In the lab, La (P63/mmc) shows a bulk modulus of 24.3 GPa (dhcp). At the optB88-vdW level, alpha-La shows a bulk modulus B of 28 GPa.
According to r2SCAN+rVV10, harmonic, BiTeI (space group P3m1) has a maximum phonon frequency at Γ with the non-analytical term correction of 156 cm-1.
According to revTPSS, CdCr₂Se₄ spinel has a Cr spin moment of 2.84 μ_B.
When MnPtSn (F-43m) is measured, a = 6.25 Å (cubic half-Heusler, 300 K, powder XRD). According to r2SCAN+D3, half-Heusler MnPtSn (remark: D3 may have made this false) has a lattice constant a of 6.177 Å.
In experiments on NaF (Fm-3m), the zone-centre TO phonon is 244 cm⁻¹ (cubic). According to RPBE, rock-salt NaF (space group Fm-3m) has an ω_TO(Γ) of 197 cm-1.
In experiments on KI (Fm-3m), the band gap is 6.2 eV (B1 (NaCl-type)). At the B3LYP level, KI (space group Fm-3m) (on the r2SCAN+rVV10 structure) shows a computed band-gap energy of 5.4 eV.
Experiment gives CdS (wurtzite, P63mc) a Debye temperature of 219 K (0 K). At the B3LYP level, hawleyite (CdS) shows a characteristic Debye temperature Θ of 233 K.
Experimentally, LiSrBO3 (P21/c) has a volume of 11.64 Å³/atom (diffraction). According to r2SCAN0, LiSrBO₃ (space group P2₁/c) has a V/N of 12 Å³ per atom.
Experimentally, Pb2MnO4 (P-421c) has a volume of 14.98 Å³/atom (diffraction). At the MS2 level, lead manganese oxide (Pb₂MnO₄) (space group P-42₁c) shows a V/N of 15 Å³ per atom.
As measured, Eu2ZnGe2OS6 (P-421m) has a = 9.397, c = 6.159 Å (powder XRD). At the BLYP level, Eu2ZnGe2OS6 (space group P-421m) shows a lattice constant a of 9.624 Å and a lattice parameter c of 6.313 Å.
When PdS2 (Pbca) is measured, the formation enthalpy is -19.4 kcal/mol, or -0.28 eV/atom (298 K). At the DFT-LDA level, orthorhombic PdS₂ (space group Pbca) shows an enthalpy of formation of -0.4 eV/atom.
Experimentally, K3SmAs2S8 (C2/c) has a band gap of 2.2 eV (UV/vis/NIR spectroscopy). At the DFT (PBE) level, K3SmAs2S8 (space group C2/c) (remark: 4f levels left out) shows a computed band-gap energy of 1.7 eV.
In the lab, Fe2B (I4/mcm) shows a = 5.109 Å (tetragonal). At the rev-vdW-DF2 level, CuAl2-type Fe₂B shows a lattice constant a of 5.022 Å and a lattice parameter c of 4.204 Å.
At the revPBE+D3 level, InSb2S4Cl (space group C2/m) shows an enthalpy of formation of -0.6 eV/atom.
Measurements on Nd2Te3 (Pnma) find a volume of 31.72 Å³/atom (153 K, diffraction). At the r2SCANh level, Nd2Te3 (space group Pnma) shows a V/N of 33 Å³ per atom.
As measured, Cs2AgBiCl6 (Fm-3m) has a volume of 31.43 Å³/atom (293 K, diffraction). According to DFT (PBEsol), Cs₂AgBiCl₆ double perovskite has a V/N of 30 Å³ per atom.
According to RPBE, barium zinc vanadium oxide (Ba₂ZnV₂O₈) (space group P2₁/c) has a lattice constant a of 8.393 Å, a cell length b of 16.714 Å, a lattice parameter c of 6.212 Å and a beta of 89.95 degrees.
At the RPBE level, Na₃MoO₄Cl (space group P4/nmm) shows an enthalpy of formation of -2.0 eV/atom.
Experimentally, Bi2O3 (P21/c) has a = 5.849, b = 8.164, c = 7.504 Å (alpha, monoclinic, 300 K, synchrotron powder XRD, on the paper's own axes). At the HSE06+D3 level, alpha-Bi₂O₃ (space group P2₁/c) shows a lattice constant a of 5.799 Å, a cell length b of 8.032 Å, a lattice parameter c of 7.406 Å and a beta of 112.74 degrees.
Experimentally, YbSe (Fm-3m) has a bulk modulus of 61 GPa (298 K). According to AM05, rock-salt YbSe has a bulk modulus B of 57 GPa.
According to LC-ωPBE, Li₂SiO₃ (space group Cmc2₁) (on the r2SCAN structure) has a computed minimum direct band gap of 13.22 eV.
In the lab, Sn2P2S6 (Pc) shows a volume of 22.86 Å³/atom (diffraction). At the HSE06+D3 level, ferroelectric Sn₂P₂S₆ shows a V/N of 22 Å³ per atom.
Measurements on Ta2C (P-3m1) find a = 3.1, c = 4.93 Å (hexagonal). At the HSE06+D3 level, α-Ta₂C (space group P-3m1) shows a lattice constant a of 3.073 Å and a lattice parameter c of 4.880 Å.
In experiments on Ni2Si (Pnma), a = 5.001, b = 3.727, c = 7.054 Å (powder, Guinier X-ray diffraction, on the paper's own axes). At the r2SCAN meta-GGA level, δ-Ni₂Si shows a lattice constant a of 4.958 Å and a lattice parameter c of 7.002 Å.